Sn₃SiGe₄ in Cm, No. 8 (at 0.5 GPa) was studied in HSE, where its volume per atom equals 27 A^3/atom.
Within r²SCAN, NiAs-type ScTe in P6₃/mmc, No. 194 (+2% biaxial strain parallel to (112̄0)) is found to have a volume per atom of 26 A^3/atom.
K₂CaCl₄ in C2/m, No. 12 (-1% biaxial strain parallel to (010)) was studied in LDA, where its volume per atom equals 25 A^3/atom.
Within HSE, SrAlF₆ in Fm3̄m, No. 225 is found to have a volume per atom of 19 A^3/atom.
Within HSE, CuNbO₃ in C2/m, No. 12 is found to have a volume per atom of 14 A^3/atom. In the lab, it shows a volume of 13.54 Å³/atom (diffraction).
Within rMS-RPBEl, InB₃P₂As₂ in P3m1, No. 156 is found to have a volume per atom of 17 A^3/atom.
NiCuSb₂ in P3̄m1, No. 164 (+1% biaxial strain parallel to (112̄0)) was studied in rev-vdW-DF2, where its volume per atom equals 19 A^3/atom. In experiments on unstrained NiCuSb2 (P-3m1), the volume is 18.26 Å³/atom (diffraction).
Within GGA-PBEsol, BaPdSe₂O₆ in C2/c, No. 15 is found to have a volume per atom of 17 A^3/atom.
B1 ScN was studied in PET-OMAD-S (machine-learned potential), where its volume per atom equals 11 A^3/atom. In experiments on ScN (Fm-3m), the volume is 10.94 Å³/atom (diffraction).
Within HSE, Cu₂MgSnSSe₃ in Cm, No. 8 is found to have a volume per atom of 23 A^3/atom.
Within HSE06+D3(BJ), TlGaSSe in P6₃mc, No. 186 (+3.6% biaxial strain parallel to (0001)) is found to have a volume per atom of 26 A^3/atom.
SnGeSi₄ in P3m1, No. 156 was studied in TM, where its volume per atom equals 22 A^3/atom.
Ga2Se2Te in R-3m was studied in rVV10, where its volume per atom equals 25 A^3/atom. In experiments on Ga2Se2Te (I41md), the volume is 28.26 Å³/atom (diffraction).
NiWTe in P3m1, No. 156 was studied in optB88-vdW, where its volume per atom equals 18 A^3/atom.
Within SCAN+rVV10, BaZnBiF in P4/nmm, No. 129 is found to have a volume per atom of 24 A^3/atom.
half-Heusler LaPdBi was studied in r²SCAN, where its volume per atom equals 28 A^3/atom.